DFT results

Measurements on Nb5Ge3 (W5Si3 type, I4/mcm) at ambient pressure find a = 10.146, c = 5.136 Å and a density of 8.55 g/cm³ (X-ray density).
Q: What does r2SCAN meta-GGA give for tetragonal Nb$_5$Ge$_3$ (at a pressure of 15 GPa)?
A: The a-axis length is 6.545 Å, the cell length c is 11.73 Å, the mass density is 9.019 g/cm^3, the mean nearest-neighbor separation is 2.574 Å, the minimum distance from Ge to its nearest neighbors is 2.482 Å and the distance from Ge to its farthest first-shell neighbor is 2.933 Å.

Q: What does r2SCAN meta-GGA give for MnFeAu4Ga2 (P4/mmm)?
A: The formation energy is -0.10 eV/atom.

Q: What does GGA-PBEsol give for Mo$_6$Ni$_7$ (R-3m) (+2% uniaxial strain parallel to [1-100])?
A: The V/N is 12.5 Å^3/atom.

Task: estimate the evGW0@r2SCAN result for ordered CdSe$_{0.5}$Te$_{0.5}$ (P3m1).
Answer: calculated lowest direct bandgap 1.253 eV

Q: What does Stillinger-Weber (force field) give for ordered HgSe$_{0.125}$Te$_{0.875}$ (R3m)?
A: The c$_{44}$ is 13.35 GPa, the Poisson's ratio (Hill) is 0.346, the polycrystalline longitudinal sound velocity is 2.788 km s⁻¹, the aggregate shear-wave velocity V$_S$ is 1.351 km s⁻¹ and the Debye temperature from elastic wave velocities is 141.0 K.

When PbS (Fm-3m) is measured, the volume is 26.15 Å³/atom (diffraction).
Task: estimate the rev-vdW-DF2 result for PbS (I4/mmm).
Answer: V/N 26.6 Å^3/atom

Q: What does GGA-PBEsol give for PbBiPO$_6$ (P312)?
A: The harmonic mean of the directional hole effective masses is 0.731 m_0, the G$_{VRH}$ is 41.57 GPa, the VRH Young's modulus is 110.6 GPa, the c$_{11}$ is 224.8 GPa and the c$_{12}$ is 133.2 GPa.

Task: estimate the PET-MAD-S 1.6 (machine-learned potential) result for Hf2VC2N (Imm2) (remark: without LO-TO splitting).
Answer: top zone-centre optical mode 676 1/cm